First-principles data

At the PBEsol level, NaPt8 (P-3m1) shows a shear modulus μ of 84 GPa and a Young's modulus (Y) of 225 GPa. According to r²SCAN+rVV10, a (230)-oriented surface of CaIn2SnN4 (Pmn21) has a surface energy γ of 1.50 J/m2. According to r2SCAN, In3Ga2Al4As9 (Imm2) has a magnetic moment per atom of 0.00 Bohr magnetons per atom. At the r²SCAN+rVV10 level, Zn12Sn5Si7N24 (P1) shows a volume per atom of 11.4 Å³ per atom. According to HSE06, Ta2O5 (I41/amd) has a theoretical smallest direct gap of 4.31 eV and a theoretical SOC-corrected band gap of 3.78 eV. In experiments on Ta2O5 (Amm2), the band gap is 4.0 eV (powder, diffuse reflectance). In experiments on Ta2O5 (phase not stated), the band gap is 4.0 eV (n-type). At the G0W0 from r²SCAN (with r²SCAN's spin-orbit coupling added) level, In3AsSe3 (Cm) shows a smallest vertical gap minus band gap by single-shot GW including spin-orbit effects of 0.00 eV. At the the study of a defect (r²SCAN, against HSE06's band edges) level, Cu_Zn in MgZn2S3 (Cmc21) shows an E_f(defect) at E_F = (E_V + E_C)/2 for the most favorable chemical potentials of 0.21 eV. At the r2SCAN level, Pt2Bi3 (R-3c) shows a formation energy from the elements of -0.21 eV atom⁻¹. At the r2SCAN level, Ni2BeSi (Pmn21) shows a B_0 of 208 GPa. According to r2SCAN, BaHfSi3O9 (P63) has a volume per atom of 15.0 Å³ per atom. Experiment gives BaHfSi3O9 (P-6c2) a volume of 14.20 Å³/atom (diffraction). At the r2SCAN level, TiSi2O6 (C2/c) shows a volumetric mass density of 3.17 g/cm³, an energy relative to competing phases of 23 meV per atom and an E_coh of 6.53 eV atom⁻¹. At the r²SCAN+rVV10 level, SbPO4 (P21/m) shows a theoretical band-gap energy of 4.60 eV. According to r2SCAN, Va_V (q = 0) in orthorhombic V2O5 (Pmmn) has a vacancy-induced Δμ_tot of 1 μB. At the r2SCAN level, Sr12GeAs3N4 (Pm) (remark: the magnetic order is undecided) shows a magnetic moment per atom of 0.03 Bohr magnetons per atom. At the r2SCAN level, a (001)-oriented surface of Na2CuAl4Si2 (I4/mmm) shows a surface energy γ of 0.27 J/m2. At the r²SCAN+rVV10 level, Cu2HgGeTe4 (P21/m) shows a B_0 of 35 GPa. According to the study of doping limits (r²SCAN+rVV10, against HSE06's band edges), Tl2In2SiS6 (I4/mcm) has an n-type Fermi-level limit below E_C of 1.16 eV. According to r2SCAN, CsPt4Sn4 (P4/mmm) (spin-unpolarized) has a volumetric mass density of 11.43 g/cm³, an E_coh of 4.34 eV atom⁻¹ and a density of states at the Fermi level of 0.414 per eV per atom. According to r2SCAN, Ta4Co3Au2 (I4/mcm) has a B_0 of 203 GPa. According to r2SCAN, In2SeS2 (I41/amd) has a shear modulus μ of 23 GPa and a Young's modulus (Y) of 60 GPa. At the r²SCAN+rVV10 level, IrOsSbTeS2 (P21) shows a shear modulus μ of 106 GPa and a Young's modulus (Y) of 261 GPa. At the r²SCAN+rVV10 level, Ac5Mg2AlSi2N10 (P21/m) shows a formation energy from the elements of -1.45 eV atom⁻¹. At the r2SCAN level, ThPtSn (F-43m) shows a shear modulus μ of 46 GPa and a Young's modulus (Y) of 122 GPa. At the r²SCAN+rVV10 level, a (100)-oriented surface of BaO2 (Pa-3) shows a surface energy γ of 0.37 J/m2. According to r2SCAN, the (120) surface of CsCdAl2As3 (Ama2) has a surface energy γ of 0.40 J/m2. According to HSE06, SrMg2As2 (P63/mmc) has a theoretical band-gap energy of 1.69 eV. At the r²SCAN+rVV10 level, PtTe5 (P2/m) shows a shear modulus μ of 26 GPa and a Young's modulus (Y) of 64 GPa. At the PBEsol level, LiY4AlSi2 (I4/mcm) shows a shear modulus μ of 34 GPa and a Young's modulus (Y) of 87 GPa. At the RPBE level, a (201)-oriented surface of MgTi3N4 (Cmmm) shows a H adsorption energy (RPBE) of 0.30 eV. According to r²SCAN+rVV10, CuInHfSe3 (Cmcm) has a volume per atom of 22.6 Å³ per atom. At the r²SCAN+rVV10 level, KTcO4 (Pbcn) shows a magnetic moment per atom of 0.00 Bohr magnetons per atom. According to r2SCAN, gamma-brass Cu5Zn8 has a B_0 of 126 GPa. Experiment gives it a bulk modulus of 121 GPa (synchrotron powder XRD in a diamond anvil cell to 50 GPa).